Q: What does PBE+D3(BJ) give for trigonal TaVS2Se2 (P3m1)?
A: The ΔEf is -0.9 eV per atom.

Q: What does GFN1-xTB (tight binding) give for Ga2AlPAs2 (Cm) (+1% biaxial strain in the (001) plane)?
A: The V/N is 23 Å^3/atom.

Task: estimate the DFT-PBE result for orthorhombic Ru3Ir (Pmm2).
Answer: density of states within about 0.2 eV of the Fermi energy 0.858 states/eV per atom

Task: estimate the DFT-PBEsol result for hexagonal CsVBr3 (P63/mmc) (-1.5% biaxial strain in the (0001) plane).
Answer: lattice strain Δd/d0 of the (0001) planes 0.483 %

Q: What does DFT-PBE give for SnPbGe2 (R3m) (+1% uniaxial strain along [0001], other dimensions held)?
A: The average nearest-neighbor distance is 2.724 Å, the minimum first-shell distance around Pb is 2.760 Å and the first-shell Pb bond distance (max.) is 2.795 Å.

Task: estimate the r²SCAN+rVV10 result for orthorhombic CuSbS2 (Pnma).
Answer: calculated bandgap energy 0.9 eV
Experiment gives it a band gap of 1.5 eV (approximate).

Task: estimate the MACE-MPA-0 (machine-learned potential) result for rock-salt LaSe (Fm-3m).
Answer: V/N 28 Å^3/atom
As measured, LaSe (Fm-3m) has a volume of 27.60 Å³/atom (diffraction).

Q: What does PET-OMat-S (machine-learned potential) give for Cs4HfZrI12 (R-3m)?
A: The V/N is 48 Å^3/atom.

Q: What does DFT-PBE give for trigonal Ga2CO (P3m1) (at 5 GPa)?
A: The volume change is -3.586 %.

Task: estimate the PW91 result for hexagonal Sc2GaAlO6 (P-6m2) (remark: doubtful: it includes the strain energy of another functional's geometry).
Answer: ΔEf -3.0 eV per atom

Q: What does DFT-PBEsol give for Ta2O5 (I4/mmm)?
A: The calculated bandgap energy is 1.6 eV.
Experimentally, Ta2O5 (phase not stated) has a band gap of 4.0 eV.

Task: estimate the DFT-PBE result for orthorhombic W2MoSi6 (C222) (+0.5% biaxial strain in the (001) plane).
Answer: strain energy 0.809 meV atom⁻¹ and mean in-plane normal stress in the tension-positive convention 1.963 GPa

Q: What does DFT-PBE give for Cu (Fm-3m)?
A: The V/N is 12 Å^3/atom.
In the lab, Cu (Fm-3m) shows a volume of 11.81 Å³/atom (diffraction).

Q: What does DFT-PBEsol give for monoclinic Pb4Se3Te (C2/m) (+1.5% biaxial strain in the (100) plane)?
A: The calculated bandgap energy is 0.2 eV.

Task: estimate the PET-OMat-S (machine-learned potential) result for rhombohedral Bi2RuFeO6 (R3) (-2% biaxial strain in the (0001) plane).
Answer: strain energy 7.183 meV atom⁻¹ and mean in-plane normal stress in the tension-positive convention -4.325 GPa

Task: estimate the PET-MAD-S 1.6 (machine-learned potential) result for NiSnSe (P213) (-3% biaxial strain in the (111) plane).
Answer: strain energy 20.06 meV atom⁻¹ and mean in-plane normal stress in the tension-positive convention -6.054 GPa

Task: estimate the DFT-PBEsol result for cubic LiAg2Al (Fm-3m).
Answer: density of states within about 0.2 eV of the Fermi energy 0.268 states/eV per atom, Fermi velocity averaged over the Fermi surface 12.22 10⁵ m/s, Voigt–Reuss–Hill shear modulus 37.55 GPa, aggregate Young's modulus Y (VRH) 98.37 GPa, elastic stiffness constant C11 108.7 GPa and elastic stiffness constant C12 74.91 GPa

Task: estimate the vdW-DF2 result for trigonal TiPI (P3m1) (on the lattice of ZrPI) (remark: without LO-TO splitting).
Answer: top zone-centre optical mode 276 cm-1

Task: estimate the SevenNet-0 (machine-learned potential) result for tetragonal Ge2ZrHfO6 (P4/mmm) (remark: without LO-TO splitting).
Answer: top zone-centre optical mode 803 cm-1

Q: What does MACE-MPA-0 (machine-learned potential) give for rhombohedral Zr2Rh4AlSb (R-3m) (+2% biaxial strain in the (0001) plane, other dimensions held)?
A: The strain energy is 15.76 meV atom⁻¹ and the mean in-plane normal stress in the tension-positive convention is 7.089 GPa.

Task: estimate the DFT-PBE result for tetragonal Ag2Se (I4/mmm) (-0.5% biaxial strain in the (001) plane).
Answer: V/N 22 Å^3/atom
Measurements on unstrained Ag2Se (P212121) find a volume of 19.80 Å³/atom (diffraction).

Task: estimate the DFT-PBE result for cubic AgSrLaTeO6 (F-43m).
Answer: lowest optical phonon frequency at Γ (imaginary shown as negative) -248.2 cm-1

Task: estimate the DFT (r2SCAN) result for orthorhombic MgSiN2 (Pna21) (+2.4% uniaxial strain along [010]).
Answer: strain energy 4.240 meV atom⁻¹ and stress along the uniaxial loading direction (positive for tension) 5.290 GPa

Task: estimate the DFT-PBE result for MnCuCo2Pt2Ni2 (P4/mmm).
Answer: total magnetic moment per atom 1.0 Bohr magnetons per atom